compound & space group & case & expt. & theory & remark & result \\
\hline
InAl4Te7 & Pmn21 & Ge dopant on an In site (Ge_In), 1 in 4 & - & HSE06 & - & computed widest gap near the Fermi level 1.335 eV; computed gap between filled and empty levels 0.000 eV \\
LiLa2TaO6 & R-3 & (11-20) face, 8.5 Å film & - & PBEsol & doubtful: the cells may differ in a second way, such as a distortion that only some of them made, so their differences needn't come from the stated change & ionization energy 6.23 eV \\
SrCo2Ga2 & P4/nmm & (100) surface, 8.3 Å film & - & PBEsol & - & net magnetic moment 0.18 μB/atom \\
Hf3TaNb2C6 & C2/m & (010) face, 14.4 Å film & - & HSE12s & - & computed band gap 0.00 eV \\
NiCuAl2 & R3m & (11-20) surface, 4.1 Å film & - & LDA & - & density of states within about 0.2 eV of the Fermi level 0.713 states/eV per atom \\
SrRuAgP & P4/nmm & neutral Sr vacancy, 32-atom cell, from the pure elements & - & HSE06 & doubtful: it includes the strain energy of another functional's geometry & formation energy 2.36 eV \\
IST & C2/c & - & - & r2SCAN & - & mean distance from In to its 6 nearest neighbours 3.088 Å \\
HfCoSi2 & Cmcm & - & - & HSEsol & - & density of states within about 0.2 eV of the Fermi level 0.298 states/eV per atom \\
hexagonal YH3O3 & P63/m & (10-10) face, 10.8 Å film & - & MACE-MPA-0 (machine-learned potential) & - & surface energy 0.33 J/m2 \\
Au6Ag2In & C2/m & - & - & r²SCAN+SOC & doubtful: it includes the strain energy of another functional's geometry & formation energy -0.09 eV/atom \\
Y2SiS & I41/amd & neutral S interstitial, 32-atom cell, from the pure elements & - & LDA & doubtful: it includes the strain energy of another functional's geometry & formation energy -0.64 eV \\
ScCuGe & P-62m & (10-10) face, 5.6 Å film & - & HSE06 & - & computed band gap 0.00 eV \\
MgO2 & Pa-3 & Co substituting for Mg, 1 in 16 & MgO2 (Pa-3): optical gap 4.41 eV (nanostructure, UV-Vis absorption) & HSE06 & doubtful: two programs disagree under PBEsol & computed widest gap near the Fermi level 4.901 eV; computed gap between filled and empty levels 4.901 eV; net spin moment of the cell 3 μB; largest spin moment on one atom 2.683 μB \\
Ti6C3N2 & C2/m & - & - & SOGGA & - & density of states within about 0.4 eV of the Fermi level 0.341 states/eV per atom \\
YScAgCu & P4mm & - & - & BEEF-vdW & - & density of states within about 0.4 eV of the Fermi level 0.932 states/eV per atom \\
AgCu2 & I4/mmm & - & - & PBEsol & - & density of states within about 0.4 eV of the Fermi level 0.295 states/eV per atom \\
Cd3Hg2Se5 & Cm & - & - & HSE06 & - & computed widest gap near the Fermi level 0.779 eV; computed gap between filled and empty levels 0.779 eV \\
Hf3S4Se2 & P31m & neutral S-on-Se antisite, 27-atom cell, from the pure elements & - & r²SCAN+rVV10 & doubtful: it includes the strain energy of another functional's geometry & formation energy -0.49 eV \\
SrRuP2O8 & C2/m & - & - & CAM-B3LYP & doubtful & computed widest gap near the Fermi level 5.357 eV \\
Mg5La4Y & P4/mmm & - & - & HSE06 & - & density of states within about 0.2 eV of the Fermi level 0.928 states/eV per atom \\
Zr3Sn & Cmcm & (001) surface, 5.1 Å film & - & r²SCAN+SOC & - & density of states within about 0.2 eV of the Fermi level 1.157 states/eV per atom \\
PtCoO2 & R-3m & Li dopant on a Co site (Li_Co), 1 in 7 & - & r2SCAN & - & density of states within about 0.4 eV of the Fermi level 0.466 states/eV per atom \\
Ba2IrO4 & I4/mmm & - & - & SCAN+rVV10 & doubtful: it includes the strain energy of another functional's geometry & formation energy -2.21 eV/atom \\
Mg4PdZn2 & R-3m & (0001) face, 21.6 Å film & - & HISS & - & density of states within about 0.2 eV of the Fermi level 0.285 states/eV per atom \\
MnFe8Pt2Pd & Pm & - & - & r2SCAN & not the ground state & density of states within about 0.4 eV of the Fermi level 0.758 states/eV per atom; spin polarisation near the Fermi level -60.55 %; largest spin moment on one atom 3.570 μB \\
InAlTe3 & P21/c & - & - & PBEsol & - & volume 33.3 Å³/atom \\
SnSi5N8 & Pm & neutral N vacancy (V_N) (site 4 of 8), 28-atom cell & - & DD-r²SCANH & - & computed widest gap near the Fermi level 1.588 eV; computed gap between filled and empty levels 1.478 eV; net spin moment of the cell 0.996 μB; largest spin moment on one atom 0.217 μB \\
MnIr2Al4 & - & (0001) film, about 13 Å thick (on the ordered crystal's own axes), with Ga for the outermost Al & - & HSE03 & doubtful & work function 4.26 eV \\
LaAu3As2 & P-1 & - & - & PBEsol & - & formation energy -0.49 eV/atom \\
rock-salt ScSe & Fm-3m & Lu substituting for Sc, 1 in 16 & - & PBEsol & - & substitution energy 0.13 eV \\
WIrRh2 & Amm2 & neutral antisite Rh on the W sublattice (Rh_W) (site 1 of 2), 32-atom cell, from the pure elements & - & PBEsol & - & formation energy 1.63 eV \\
Sc2Ni2BiSb & R3m & Co dopant on a Ni site (Co_Ni) (next to 1 Bi, 3 Sb and 4 Sc), 1 in 8 & - & r2SCAN & - & lattice constant a 4.340 Å; lattice constant c 21.38 Å; mean distance from the doped site to its 8 nearest neighbours 2.629 Å; change in volume per atom -0.019 % \\